Calculated properties

WNi2Si3 (space group Pmc2_1) (biaxial ε_∥ = +1.5%, (100) plane) was studied in SCAN+rVV10, where its average DOS within approximately ±0.4 eV of the Fermi level equals 0.257 states/eV per atom.

Cs6BiSbTe6 (space group R3m) was studied in GGA-PBEsol, where its V/N equals 45.8 Å^3/atom.

Within HSEsol, ScMnCl5 (space group C2/c) (spins up-up-down-down) is found to have a calculated band-gap energy of 4.45 eV.

Within GGA-PBEsol, yttrium ruthenate (space group Fd-3m) ((001) plane strained biaxially by -3%, remaining dimensions unchanged) is found to have a magnetization M of 0.06 μB per atom.

When unstrained SnS (orthorhombic layered, Pnma) is measured, the band gap is 1.15 eV (80 K, optical absorption). tin monosulfide (space group Imm2) (+2% uniaxial strain parallel to [001]) was studied in DFT-LDA, where its calculated band-gap energy equals 0.00 eV.

NiAg5In4 (space group C2/m) (biaxial ε_∥ = +1.2%, (001) plane) was studied in r²SCAN, where its V/N equals 20.8 Å^3/atom.

Mn4AlC2As (space group P-6m2) (non-spin-polarized) was studied in r²SCAN+rVV10, where its average DOS within approximately ±0.2 eV of the Fermi level equals 0.866 states/eV per atom and its energy difference ΔE with respect to the ferromagnetically initialised state equals 550.0 meV per Mn atom.

TiNb4Mo5 (space group P4/mmm) was studied in PET-OMat-S (machine-learned potential), where its G_Hill equals 32.24 GPa, its E_VRH equals 91.76 GPa, its elastic stiffness constant C11 equals 304.2 GPa, its elastic stiffness constant C12 equals 146.6 GPa, its elastic stiffness constant C13 equals 147.1 GPa and its elastic stiffness constant C33 equals 298.3 GPa.